Crystal; Symmetry; Case; Theory; Remark; Result; expt.
rhombohedral chromium tribromide; #148; nanosheet, layer number N = 1; DFT-HSE06; -; electron affinity 4.44 eV; -
rhombohedral dicalcium nitride; #166; (11-20) facet, 3.6 Å thick; r2SCAN+rVV10; doubtful: it includes the strain energy of another functional's geometry; surface energy 0.80 J/m²; -
tetragonal Ni2TlS2; #139; -; DFT-PBEsol; -; volume 17.3 Å³ per atom; volume 18.36 Å³/atom (diffraction)
Sn3GeS4Se4; P3m1; sheet, 2 layers; HSE06@PBE; -; computed smallest direct gap 1.022 eV; -
rhombohedral Ga2Al3As3Sb2; #160; (11-20) facet, 8.3 Å thick; DFT-PBEsol; -; surface energy 0.60 J/m²; -
rhombohedral GaSbTe3; #160; -; PET-OMat-S (machine-learned potential); doubtful: it includes the strain energy of another functional's geometry; formation energy -0.12 eV per atom; -
monoclinic ordered Ge1.5Si1.5N4; #6; neutral V(Ge) defect (site 1 of 3), supercell of 28 atoms; DFT (LDA); -; "computed widest gap near the Fermi level 2.697 eV; computed gap between filled and empty levels 0.000 eV"; -
CdHgZnTe3; Imm2; -; PET-OMat-S (machine-learned potential); -; formation energy -0.35 eV per atom; -